Simulation summary

[r2SCAN+rVV10] Sn2S3Se in Pmc21, No. 26, uniaxially strained by +2% along [010]: calculated E_gap = 0.83 eV
[PBEsol+D3(BJ)] SrSnO3 in Imma: calculated E_gap = 2.09 eV [expt.: SrSnO3 (Pnma): band gap 4.0 eV (approximate value)]
[DFT (PBE)] Ga2AsSb in P3m1, No. 156, in the In2AsSb lattice: calculated E_gap = 0.00 eV [expt.: unstrained GaAs0.5Sb0.5 (alloy, F-43m): band gap 0.81 eV]
[DFT (PBEsol)] Ba2BiTaO6 in R-3, -1.6% biaxial strain in the (0001) plane: calculated E_gap = 2.42 eV [expt.: Ba2BiTaO6 (R-3): band gap 3.2 eV (film, 40 nm, optical absorption)]
[DFT (PBEsol)] GaAl2B2N5 in Cm, No. 8: calculated E_gap = 2.90 eV
[r2SCAN+SOC] TaZrTi2Si8 in Amm2, No. 38: calculated E_gap = 0.00 eV
[r2SCAN+rVV10] BP in P-6m2, started as P-6m2: calculated E_gap = 0.84 eV [expt.: BP (zinc blende, F-43m): band gap 2.0 eV]
[PBE+D3] sinoite (Si2N2O), at p = 10 GPa: calculated E_gap = 6.25 eV
[GW (G0W0 from PBE)] InP in R-3m, No. 166: calculated E_gap = 0.93 eV [expt.: InP (F-43m): band gap 1.35 eV (300 K)]
[r2SCAN+rVV10] GeSb2Te4 in R-3m, No. 166, ε = +2% along [1-100], all other strain components zero: calculated E_gap = 0.00 eV
[r2SCAN meta-GGA] rhombohedral BiFeO3 in R3c, No. 161: calculated E_gap = 1.96 eV
[PBE+D3] In5Bi3 in R3m, No. 160, in the Bi3Sb5 lattice: calculated E_gap = 0.00 eV [expt.: unstrained In5Bi3 (phase not stated): band gap 0 eV (a metal, no gap)]
[HSE06 hybrid DFT] ZrSi5C6 in P3m1, No. 156: calculated E_gap = 1.30 eV
[BLYP] Cu6SnSb in Pmm2, No. 25, ε = +3% along [001], all other strain components zero (remark: doubtful: it relaxed to a cell whose proportions differ from the given one's by over 8%): calculated E_gap = 0.00 eV
[TPSS] TaNb3As2P2 in Cm, +2.25% biaxial strain in the (010) plane: calculated E_gap = 0.00 eV
[DFT-LDA] SiSn in Ama2: calculated E_gap = 0.00 eV